First-principles data

DFT-HSE06 run on IrCo₄Ni₃(112̄0) (P3m1), film 3.8 angstroms in thickness (remark: doubtful: the cells may be in different spin or electronic states, so their differences needn't come from the stated change) finished: net spin moment = 1.42 μ_B/atom
TM run on PtCu (I41/amd), (001) surface, 9.5 Å film (remark: doubtful: it includes the strain energy of another functional's geometry) finished: surface energy per unit area = 2.36 J m-2
DFT-r2SCAN run on B20 RuSi, Se at the Si position (Se(Si)), 1/16 substitution finished: calculated widest band gap in the vicinity of the Fermi level = 0.209 eV, calculated energy gap between occupied and unoccupied states = 0.000 eV [experiment: undoped RuSi (P213): band gap 0.26 eV (electrical transport)]
DFT-PBEsol run on Sc3Pd2Zn, (110) film, about 9 Å thick, with Ni for the outermost Pd finished: nearest-neighbor distance averaged over all atoms = 2.654 Å, vertical height h between the lowest and highest atoms = 6.985 Å, separation between a replacement atom and the closest atom in the rest of the thin film = 2.499 Å
PBEsol+SOC run on LiFe₃C (Pm3̄m) finished: net spin moment = 1.00 μ_B/atom
DFT-HSE06 run on Mg₄AlSn(1 0 1) (P4/mmm), film 15.4 angstroms in thickness (remark: doubtful: it includes the strain energy of another functional's geometry) finished: surface energy per unit area = 0.55 J m-2
DFT (LDA) run on ordered In₀.₂₅Al₀.₇₅Sb(112̄0) (R3m), film 4.4 angstroms in thickness (remark: doubtful: it includes the strain energy of another functional's geometry) finished: surface energy per unit area = 0.58 J m-2
DFT-HSE06 run on CaMg₁₄Hf (P4/mmm), neutral Mg monovacancy (V(Mg)) (site 4 of 5), cell size N_atoms = 32 finished: D(E) averaged from about 0.4 eV below to about 0.4 eV above EF = 0.492 states/eV per atom